DFT results

According to DFT-HSE06, Ag8Al (space group I4/mmm, tetragonal) has a computed Eg of 0.00 eV. According to DFT-HSE06, MgZn3Se4 (space group Pm, monoclinic) has a computed Eg of 2.56 eV. At the r2SCAN+D3(BJ)-ATM level, C5H6N2O4 (space group P-1, triclinic) (under biaxial strain of +3% in the (010) plane) shows an atomic volume of 9.7 A^3/atom. Experimentally, unstrained C5H6N2O4 (P-1) has a volume of 9.88 Å³/atom (293 K, diffraction). At the r2SCAN+D4 level, C16H10HgN4O2 (space group P-1, triclinic) (at a pressure of 4 GPa) shows a computed direct gap Eg,dir of 1.635 eV. At the PET-OMat-S (machine-learned potential) level, PdAgZnTl (space group F-43m, cubic) shows a G_VRH of 3.95 GPa, a VRH-averaged elastic modulus E of 11.67 GPa, an elastic tensor component C11 of 84.51 GPa, an elastic tensor component C12 of 82.83 GPa, an elastic tensor component C44 of 9.53 GPa and an isotropic Poisson ratio (VRH) of 0.477. According to DFT-PBEsol, MgCo4Ga3 (space group R-3m, rhombohedral) has a heat of formation of -0.25 eV per atom. At the DFT-PBEsol level, tantalum phosphide (space group Cmcm, orthorhombic) (under biaxial strain of -1% in the (001) plane) shows a N(E) within ~0.2 eV of EF of 0.428 states/eV per atom, an average electron speed at the Fermi level of 4.603 10⁵ m/s, a strain energy per atom of 4.522 meV atom⁻¹ and an average in-plane stress (tensile positive) of -5.095 GPa. At the PET-OMat-S (machine-learned potential) level, Mn3CuAl4 (space group Pmmm) shows a heat of formation of -0.25 eV per atom. According to DFT-r2SCAN, Ba2LaTaO6 (space group C2/m, monoclinic) (uniaxially strained by -0.5% along [100]) has a lattice constant a of 10.48 Å, a unit cell dimension b of 6.099 Å, a lattice parameter c of 6.163 Å, a theoretical density of 7.098 g/cm3, an avg. NN distance rNN of 2.182 Å and a smallest first-neighbour distance of lanthanum of 2.383 Å. At the DFT-PBEsol level, ZnLuAlTe4 (space group I-4, tetragonal) shows a heat of formation of -0.55 eV per atom. At the MACE-MPA-0 (machine-learned potential) level, Pb4Ge3Sn (space group Cmm2) (remark: doubtful: it relaxed to a cell whose proportions differ from the given one's by over 8%; without LO-TO splitting) shows a maximum zone-center phonon frequency (no LO-TO splitting) of 211 cm⁻¹. According to DFT-r2SCAN, MnSbS2Br (space group C2/m, monoclinic) (under biaxial strain of -2% in the (001) plane) has a net magnetic moment μ of 1.00 Bohr magnetons per atom. According to TASK, GaAl3BN5 (space group R3m, rhombohedral) has an electron effective mass m* of 0.39 m₀. According to rVV10, C12H12F4CuN2 (space group P-1) has an atomic volume of 9.2 A^3/atom. At the rev-vdW-DF2 level, SnPt3Te8 (space group P-3m1, trigonal) (under biaxial strain of +1% in the (0001) plane) shows an atomic volume of 26.6 A^3/atom. According to PET-OMAD-S (machine-learned potential), Ga5AlP5As (space group P3m1, trigonal) has a heat of formation of -0.41 eV per atom. According to SevenNet-l3i5 (machine-learned potential), TlAu2Sb (space group P4/mmm, tetragonal) has a bulk modulus of 59 GPa. At the WC level, Hf2Ag2ZnF14 (space group C2/m, monoclinic) shows a computed Eg of 0.32 eV. At the PBEsol+DMFT level, TiPdSi (space group Pnma) shows a max. long-lived d moment (PM state) of 0.109 Bohr magnetons, a largest instantaneous d-shell moment m_inst of 1.629 Bohr magnetons and a ratio of the quasiparticle effective mass to the band mass of 1.155. According to DFT-PBEsol, Zr2Sn (space group P6_3/mmc, hexagonal) has an atomic volume of 21.4 A^3/atom. According to HSE06+BSE, CaTiGe2O7 (space group C2, monoclinic) (under biaxial strain of -0.5% in the (001) plane) has a ground-state direct-exciton binding energy of 1.181 eV, a lowest dipole-allowed exciton energy of 3.977 eV and a 589 nm refractive index with excitonic contributions included of 2.099. According to r2SCAN+D3(BJ), beta-indium monoselenide has an atomic volume of 29.7 A^3/atom. According to PET-OMat-S (machine-learned potential), Au2SnSb (space group P-6m2, hexagonal) has an atomic volume of 24.1 A^3/atom. At the PET-OMat-S (machine-learned potential) level, GaIn4P2As3 (space group R3m, rhombohedral) shows a minimum optical phonon frequency ω_min at the Γ point (imaginary modes negative) of 33.89 cm⁻¹.